When AgTaP<sub>2</sub> in R-3m (under 2.5 GPa) is calculated with DFT-PBE, the volume is 17.1 Å³/atom.
When VWN2 in Pmm2 (-0.8% uniaxial strain along [001]) is calculated with DFT-PBE, the volume is 9.5 Å³/atom.
We ran DFT-PBE on a sheet of ScSbSe2Te (+0.5% biaxial strain in its plane) and found that its mean distance to the nearest neighbour is 2.823 Å, its height between the outermost atoms is 6.640 Å, its shortest distance from Sb to its first shell of neighbours is 2.950 Å and its longest distance from Sb to its first shell of neighbours is 3.045 Å.
We ran DFT-PBEsol on Ni<sub>2</sub>Si (dinickel silicide) in P-62m (under 5 GPa) and found that its density of states within about 0.2 eV of the Fermi level is 0.388 states/eV per atom.
We ran PET-OMat-S (machine-learned potential) on GaSc<sub>5</sub>N<sub>6</sub> in P-6m2 and found that its elastic constant C44 is 119.5 GPa, its Poisson's ratio (Hill average) is 0.306, its longitudinal speed of sound in a polycrystal is 7.962 km/s, its transverse speed of sound in a polycrystal is 4.212 km/s and its elastic Debye temperature is 592.0 K.
We ran DFT-PBE on Ni<sub>9</sub>Al<sub>3</sub>C in P4/mmm and found that its volume is 11.1 Å³/atom.
When TaNbN2 in P-6m2 (P-6m2 order with 62% unlike pairs) is calculated with rev-vdW-DF2, the density of states within about 0.4 eV of the Fermi level is 0.092 states/eV per atom.
When PtCu<sub>3</sub>Al<sub>6</sub> in Pm (+2% strain along [001], no Poisson relaxation) is calculated with DFT (LDA), the density of states within about 0.2 eV of the Fermi level is 0.274 states/eV per atom.
We ran DFT-PBEsol on Pb<sub>3</sub>SeTe<sub>2</sub> in C2/m (Immm ordered phase) and found that its lattice constant a is 7.762 Å, its lattice constant b is 13.43 Å, its lattice constant c is 4.471 Å, its density is 8.328 g/cm³ and its mean distance to the nearest neighbour is 3.120 Å.
When Ge<sub>2</sub>SnC<sub>3</sub> in P3m1 is calculated with DFT-PBEsol, the formation energy is 0.66 eV/atom.
We ran DFT-PBE on RuFe<sub>2</sub>Pd in P4/mmm (-1.6% isotropic strain within the (001) plane) (remark: doubtful) and found that its lattice constant a is 3.000 Å, its lattice constant c is 6.000 Å, its density is 9.814 g/cm³, its mean distance to the nearest neighbour is 2.582 Å, its shortest distance from Fe to its first shell of neighbours is 2.565 Å and its longest distance from Fe to its first shell of neighbours is 3.116 Å.
We ran PET-OMAD-S (machine-learned potential) on Ga3AlPAs3 in Pm (remark: without LO-TO splitting) and found that its highest zone-center phonon is 406 cm-1.
When HfWGeSiO<sub>8</sub> in P-1 is calculated with PET-MAD-S 1.6 (machine-learned potential), the lowest optical phonon at the zone centre (negative if imaginary) is 119.3 cm⁻¹.
When AuMg<sub>4</sub>As<sub>3</sub> in P-6m2 is calculated with PET-OMAD-S (machine-learned potential), the volume is 21.6 Å³/atom.
We ran DFT-PBE on Ag (silver) and found that its volume is 17.8 Å³/atom. Measurements on it find a volume of 17.06 Å³/atom (diffraction).
When In<sub>3</sub>Ga<sub>2</sub>AsSb<sub>4</sub> in R3m is calculated with PET-OMAD-S (machine-learned potential), the volume is 30.9 Å³/atom.
We ran GLLB-SC on Pb2Hg2SeTe3 in Cm (+2.4% uniaxial strain along [010]) and found that its theoretical smallest direct gap is 1.181 eV.
We ran DFT-PBE on Mg5Cd2O7 in I4/mmm and found that its volume is 11.0 Å³/atom.
We ran SevenNet-l3i5 (machine-learned potential) on Ru<sub>4</sub>GeSn<sub>3</sub> in R3 (remark: without LO-TO splitting) and found that its highest zone-center phonon is 245 cm-1.
We ran SCAN on a sheet of WS2 (+1.5% biaxial strain in its plane) and found that its ionization potential is 5.85 eV.
We ran DFT (LDA) on Cd6ZnS7 in I-4m2 (-3% biaxial strain in the (110) plane, other dimensions held) and found that its theoretical band gap is 1.14 eV.
We ran GW (G0W0@PBE) on CaCd2P2 in P-3m1 (at 6 GPa) and found that its theoretical band gap is 1.72 eV. When CaCd2P2 (P-3m1) at ambient pressure is measured, the band gap is 1.58 eV (powder, photoluminescence).
We ran DFT-PBE on MnFe<sub>4</sub>Ni<sub>11</sub> in Cm (+1.2% isotropic strain within the (010) plane) and found that its magnetic moment is 1.32 μB/atom.
We ran PBE+D3(BJ) on Bi<sub>2</sub>Sb<sub>2</sub>S<sub>3</sub>Te<sub>3</sub> in Cm ((010) biaxial strain, ε<sub>∥</sub> = +2%, ε<sub>⊥</sub> = 0) and found that its mean distance to the nearest neighbour is 2.831 Å, its shortest distance from Sb to its first shell of neighbours is 2.697 Å and its longest distance from Sb to its first shell of neighbours is 2.786 Å.